DFT results

PBE predicts that SnC2O6 in C222 has a lowest Γ-point phonon frequency excluding acoustic modes (imaginary reported as negative) of -260.4 cm-1.

GLLB-SC gives CO2 in C2/c a calculated band gap of 10.83 eV.

PET-OMat-S (machine-learned potential) gives Ti₂N₂O in No. 36 (-1.5% axial strain in the [100] direction) a total energy per atom referenced to zero strain of 1.099 meV atom⁻¹ and a uniaxial stress (+ tensile, − compressive) of -1.443 GPa.

PBEsol predicts that ZnGeO₃ in No. 155 has a formation energy per atom of -1.63 eV/atom.

r2SCAN predicts that AgCu in P4/mmm (-3% uniaxial strain along [001]) has a V/N of 14.4 Å3/atom.

PBE gives Ti₃GeO₈ in No. 65 an average electron effective mass of 0.86 mₑ.

PBEsol predicts that Pb₅Se₄Te in No. 119 (remark: doubtful) has an average electron effective mass of 0.56 mₑ.

PBEsol gives LaCN₂Cl in No. 11 (+3% biaxial strain parallel to (001)) a hole effective mass mh* harmonically averaged over directions of 2.916 mₑ, a total energy per atom referenced to zero strain of 15.75 meV atom⁻¹ and a mean biaxial stress (tension positive) of 5.261 GPa.

PET-OMAD-S+D3(BJ) (machine-learned potential) predicts that ScInN₂ (scandium indium nitride) in No. 166 (+3% (10-10) biaxial strain, out-of-plane dimension fixed) has a lowest Γ-point phonon frequency excluding acoustic modes (imaginary reported as negative) of 114.7 cm-1.

PBEsol predicts that MgHg₃O₄ (magnesium mercury oxide) in No. 6 has a mean distance d_avg of the 4 nearest atoms from the Hg site of 2.257 Å.

PET-OMAD-S (machine-learned potential) gives intermetallic Ag₃Al₄ in No. 139 a formation energy per atom of -0.03 eV/atom.

PBEsol gives RuMnO₄ (ruthenium manganese oxide) in No. 65 (remark: doubtful) a formation energy per atom of -1.45 eV/atom.

PBEsol predicts that Co4NiSi10 in Immm has a V/N of 12.6 Å3/atom.

PBEsol predicts that half-Heusler TiCoSb in F-43m (remark: doubtful) has a hole effective mass mh* harmonically averaged over directions of 0.759 mₑ. As measured, it has a hole mass of 1.9 m_e (half-Heusler C1b, single crystal, heavy holes, ARPES).

PBEsol gives Sr2HfTiO6 in I4/m (+3% biaxial strain in the (110) plane) a total energy per atom referenced to zero strain of 25.07 meV atom⁻¹ and a mean biaxial stress (tension positive) of 10.22 GPa.

LDA gives RbLiMgF₄ (rubidium lithium magnesium fluoride) in No. 123 a calculated minimum direct band gap of 5.541 eV.

LDA predicts that WS₃ (tungsten sulfide) in No. 129 (pressurized to 1 GPa) has a calculated band gap of 0.00 eV.

PET-OMat-S (machine-learned potential) gives In3GaPAs3 in Pmm2 (+1.5% uniaxial strain along [100]) a total energy per atom referenced to zero strain of 1.453 meV atom⁻¹ and a uniaxial stress (+ tensile, − compressive) of 1.130 GPa.

HSEsol gives ScPb2NbO6 in Pmm2 a calculated minimum direct band gap of 3.470 eV. Experimentally, ScPb2NbO6 (alloy, Pm-3m) has a band gap of 3.2 eV (optical absorption edge).

PBE0@PBE gives HfZr3O8 in P-4m2 a calculated minimum direct band gap of 6.865 eV.

PBEsol gives Ga₃AlN₄ (gallium aluminum nitride) in No. 8 (-1.2% axial strain in the [001] direction) a cell parameter a of 11.64 Å, a b-axis length of 3.177 Å, a c of 5.411 Å, a crystal density of 5.479 g/cm3, a mean nearest-neighbour (NN) spacing of 1.914 Å and a distance from nitrogen to the closest atom in its first coordination shell of 1.890 Å.

rev-vdW-DF2 predicts that W₄Se₃Te₅ in No. 6 has a calculated minimum direct band gap of 0.896 eV.

HSE03 gives a freestanding sheet of CoCl₂ (cobalt chloride) (uniaxially strained by +1.5% along a shortest lattice vector, transverse dimensions unchanged) a magnetic moment per atom of 1.00 μ_B/atom.

PBE predicts that Cd₂HgZnS₄ (cadmium mercury zinc sulfide) in No. 156 has a formation energy per atom of -0.52 eV/atom.

optB88-vdW predicts that TiMo₂NbS₈ (titanium molybdenum niobium sulfide) in No. 156 ([1-100] axis strained by -3%, remaining dimensions unchanged) has a mean density of states in a window of roughly ±0.4 eV centred on EF of 0.276 states/eV per atom, a total energy per atom referenced to zero strain of 10.15 meV atom⁻¹ and a uniaxial stress (+ tensile, − compressive) of -5.978 GPa.

PBEsol gives intermetallic MnPdNi₂ in No. 47 (at the lattice parameters of MnFeNi₂) a magnetic moment per atom of 0.00 μ_B/atom.

PBE predicts that SiIn in No. 119 has a mean density of states in a window of roughly ±0.2 eV centred on EF of 0.474 states/eV per atom and a mean Fermi speed of 10.31 10⁵ m/s.

r2SCAN predicts that intermetallic ZrNb₅ in No. 10 (-0.75% axial strain in the [010] direction) has a calculated band gap of 0.00 eV.

PBEsol predicts that K2CrF4 in Fmmm (remark: not the ground state) has a V/N of 16.2 Å3/atom.

PBE predicts that Y2MgZrO6 in P21/c has a mean distance d_avg of the 4 nearest atoms from the Mg site of 2.067 Å.

MACE-MPA-0 (machine-learned potential) gives CdHfSi₂O₇ in No. 5 a lowest Γ-point phonon frequency excluding acoustic modes (imaginary reported as negative) of 17.78 cm-1.

PBE+D3 gives Al₂AsSb in No. 160 a calculated band gap of 0.37 eV.